Simulation summary

Calculations on monoclinic InSbF₄ in P2₁/c, No. 14 with DFT-HSE06 yield a calculated band gap of 3.83 eV.
With DFT-HSE06, we obtain for orthorhombic Sr₂YBiCu₂O₇ in Ima2, No. 46 a calculated band gap of 2.17 eV.
In experiments on Y2Fe3Si5 (tP40 (Fe3Sc2Si5 type), P4/mnc), the band gap is 0 eV (a metal, no gap). Calculations on Y2Fe3Si5 in Ibam with DFT-r2SCAN yield a calculated band gap of 0.00 eV.
With r²SCAN+U+rVV10, we obtain for triclinic MnSnGe₂Br₈ in P1̄, No. 2 a calculated band gap of 2.28 eV.
Calculations on CaLaMgNbO6 in Cm with DFT-r2SCAN yield a calculated band gap of 4.14 eV.
With DFT-HSE06, we obtain for CuNiI4 in C2 a calculated band gap of 1.01 eV.
With DFT-HSE06, we obtain for monoclinic Ba₂Zr₃O₈ in C2/m, No. 12 a calculated band gap of 5.46 eV.
With DFT-HSE06, we obtain for Ta2W2O11 in C2 a calculated band gap of 3.55 eV.
With DFT-HSE06, we obtain for ZnSO4 in F-43m a calculated band gap of 6.50 eV.
Calculations on Mn2O3F in Imma with r²SCAN+U yield a calculated band gap of 0.31 eV.
With DFT-HSE06, we obtain for tetragonal K₂LaNb₅O₁₅ in P4/mbm, No. 127 a calculated band gap of 3.34 eV.
With DFT-HSE06, we obtain for orthorhombic La₂YMnS₅ in Cmc2₁, No. 36 a calculated band gap of 0.00 eV.
When PtO2 (P-3m1) is measured, the band gap is 1.8 eV (nanostructure, quoted from Jin et al.). Calculations on rhombohedral PtO₂ in R3̄m, No. 166 with DFT-HSE06 yield a calculated band gap of 2.98 eV.
Calculations on tetragonal CaCuMg₆O₈ in P4/mmm, No. 123 with DFT-HSE06 yield a calculated band gap of 0.81 eV.
With DFT-r2SCAN, we obtain for monoclinic Cs₃RbTl₂F₆ in C2/m, No. 12 a calculated band gap of 4.35 eV.
With DFT-r2SCAN, we obtain for agricolaite (K₄UO₂(CO₃)₃) a calculated band gap of 2.56 eV.